| Compound | Symmetry | Functional | Result | measured |
|---|---|---|---|---|
| BaCuSF | P4/nmm | r2SCAN+rVV10 | computed minimum direct band gap 1.83 eV | band gap = 3.2 eV (optical measurement) |
| TaC(100) grown on GaAs(110) | - | r2SCAN+rVV10 | shortest interatomic distance across the interface 2.73 Å; interface dipole -1.08 eV | - |